Calculated properties

formula; symmetry; system; experiment; functional; remark; volume per atom [A^3/atom]
Fe2Al3Sn; Fd-3m; -; -; DFT (PBEsol); -; 14.6
NbCr3Cu2S8; R-3m, No. 166; -; -; r2SCAN meta-GGA; -; 17.6
B2CS; I-42d, No. 122; -; -; HSE06 hybrid DFT; -; 8.7
Co5Ni2Ge4; P3m1; -; -; r2SCAN meta-GGA; -; 12.2
V2WS4Se2; P3m1, No. 156; -; -; BEEF-vdW; -; 20.6
Al2Ni8P; Immm, No. 71; uniaxial strain ∥ [100]: +2.4%; -; r2SCAN meta-GGA; -; 11.3
CuAuLi8; I41/a; -1% biaxial strain in the (001) plane; -; LDA+SOC; -; 14.4
NiFe2; Immm, No. 71; under biaxial strain of -1% in the (010) plane; -; MEAM (force field); doubtful: it relaxed to a cell whose proportions differ from the given one's by over 8%; 11.5
ZnNi8; I4/mmm, No. 139; uniaxial strain ∥ [110]: -1%; -; PET-OMat-S (machine-learned potential); -; 11.0
6H-carborundum; P63mc, No. 186; -; volume = 10.36 Å³/atom (6-layer polytype, diffraction); DFT-LDA; -; 10.2
C8H12P4; P-1, No. 2; -; -; HSE06+D3; -; 12.9
germanium(IV) selenide; C2/c, No. 15; -; -; DFT (PBEsol); -; 27.0
TaZrSi; P-62m, No. 189; -; -; rev-vdW-DF2; -; 17.9
TaRuCo2; P4/mmm; +2.4% uniaxial strain along [100]; -; PET-OMAD-S (machine-learned potential); -; 12.6
As2O3; P63mc; at 12 GPa; As2O3 (P21/c) at ambient pressure: volume = 16.25 Å³/atom (100 K, diffraction); SCAN; -; 10.5
Bi4Sc6SeS; C2, No. 5; -; -; PET-MAD-S 1.6 (machine-learned potential); -; 24.4
Pt3SrB; P4mm, No. 99; -; -; r2SCAN meta-GGA; -; 16.5
NbTaY2O8; Pnc2, No. 30; under 12 GPa; -; DFT (PBEsol); -; 11.9
TaMn4Al3; P4/mmm; -; -; HSE06 hybrid DFT; doubtful; 15.7
W13Ta3; Amm2, No. 38; uniaxial strain ∥ [010]: -2%; -; r2SCAN meta-GGA; -; 16.2
Fe5Ga; P-3m1; -; -; BEEF-vdW; -; 12.1
CuBaPO4; I-4, No. 82; -; -; r²SCAN0; -; 16.5
Ni4Rh; I4/mmm, No. 139; under biaxial strain of +2% in the (001) plane; -; DFT (PBEsol); -; 11.3
Be2Si2P3Bi; C2, No. 5; -; -; r2SCAN meta-GGA; -; 18.8